First-principles data

## cubic BaTe (space group Pm-3m), at 3 GPa
r²SCAN results
remark: without LO-TO splitting
highest Γ-point phonon frequency: 86 cm^-1

## rhombohedral MgAl2SiO6 (space group R-3)
MACE-MPA-0 (machine-learned potential) results
bulk modulus: 199 GPa

## tetragonal K4NaAg3O4 (space group I-42m)
MACE-MPA-0 (machine-learned potential) results
remark: doubtful: the cell and its end members may not have kept one structure
energy relative to the composition-weighted average of KNaO and KAgO in their P4/nmm forms: -1.982 meV/atom

## orthorhombic KSrPdAg (space group Amm2)
PBEsol results
mean density of states in a window of roughly ±0.2 eV centred on E_F: 0.322 states/eV per atom
⟨v_F⟩: 3.894 10⁵ m/s
G_VRH: 12.45 GPa
E_Hill: 31.93 GPa
polarization-averaged intraband plasma energy: 2.501 eV
(ρλ)_avg over directions: 40.90 10⁻¹⁶ Ω m²

## trigonal SrGeSO6 (space group P312)
BEEF-vdW results
mean atomic volume: 12.2 A^3/atom

## hexagonal CdS (space group P6_3mc)
PBEsol results
mean atomic volume: 24.7 A^3/atom
experimental value: CdS (F-43m): volume = 24.81 Å³/atom (diffraction)

## tetragonal LuZrZnCd (space group I4/mmm)
PBEsol results
lowest zone-centre optic mode frequency (negative when imaginary): 75.19 cm^-1

## ScNiGe (space group P-62m)
PBEsol results
mean atomic volume: 15.0 A^3/atom